## Hf2TiS6 in C2/m, sheet, 2 layers
r²SCAN+D3(BJ) results
IP: 6.49 eV

## wurtzite cadmium(II) telluride(11-20) in P6_3mc, 4.7 Å thick film
HSE06@PBE results
computed minimum vertical band gap: 2.875 eV
experiment: CdTe (P63mc): band gap 1.47 eV (film, UV-Vis absorption)

## rhombohedral Be4 Cd1 S3 Se2(11-20) in R3m, 5.4 Å thick film
HSE06 results
computed energy gap: 3.40 eV

## orthorhombic B2 Be2 Mg1 O6 in Pnnm
PW91 results
remark: doubtful: it includes the strain energy of another functional's geometry
excess enthalpy over a mechanical mixture of Pnnm Mg3B2O6 and Pnnm Be3B2O6: 90.72 meV/atom

## orthorhombic CsPbBr3 (caesium lead bromide) in Pnma, (010) surface plane, 4.5 Å thick film
LDA results
mean nearest-neighbour distance: 2.979 angstrom
slab thickness between the outermost nuclei: 4.422 angstrom
shortest interatomic distance d_min: 2.684 angstrom

## TiTaSiGe in Pmn21, (100) surface, 5.2 Å film
revPBE results
E_vac − E_F: 4.29 eV

## Mn2V2O7 in C2/m, (010) surface, 8.5 Å film
LDA results
largest local magnetic moment (spin contribution): 4.016 μB

## epsilon-Ag3Sn(001), 15.8 Å thick film
PBE results
near-Fermi-level density of states (DOS, window half-width ≈ 0.2 eV): 0.299 states/eV per atom

## TaGeSi in Fdd2, (010) surface, 10.9 Å film
PBE results
near-Fermi-level density of states (DOS, window half-width ≈ 0.2 eV): 0.613 states/eV per atom

## orthorhombic Ge1 Si7(010) in Cmm2, 9.5-Å-thick slab passivated with hydrogen
LDA results
electron affinity (EA): 4.05 eV

## rhombohedral Ge1 Si2 Sn1(11-20) in R3m, 4.1-Å-thick slab passivated with hydrogen
PBE results
computed minimum vertical band gap: 1.975 eV

## AuScSSe in P3m1, sheet, 1 layer
PBE+D3(BJ) results
computed energy gap: 0.29 eV